Simulation summary

| Formula | Space group | System | Method | Remark | Result | experiment |
|---|---|---|---|---|---|---|
| Co2PtSiO4 | Fmm2 | - | PBEsol | doubtful: it relaxed to a cell whose proportions differ from the given one's by over 8% | V/N 11.6 Å3/atom | - |
| La2Co2PbGe3Si2 | Iba2 | - | r2SCAN | - | V/N 19.3 Å3/atom | - |
| MoWCo4Ni2 | Cmmm | - | BLYP | - | computed band gap 0.00 eV | - |
| Mn2CoGe | F-43m | at 8 GPa | mBEEF | doubtful: the run may have ended in a false, metastable or unconverged electronic or spin state | net magnetization 1.90 μ_B/atom | Mn2CoGe (F-43m) at ambient pressure: saturation moment per atom = 0.7475 μB (polycrystal, 5 K, SQUID) |
| Bi4As2O3 | P-3m1 | - | r²SCAN+D3(BJ) | - | E_f -0.46 eV atom⁻¹ | - |
| WAu3 | Pmmn | - | HSE12 | - | computed band gap 0.00 eV | - |
| CsCuBr2I | I4/mmm | at the lattice parameters of CsAgBr2I | PBEsol | - | C11 24.39 GPa; C12 2.81 GPa; C13 2.62 GPa; C33 31.60 GPa; C44 4.30 GPa | - |
| CaB2O3F2 | P31m | on the lattice of SrB2O3F2 | EV93 | doubtful | conduction-band effective mass 4.04 m_e | - |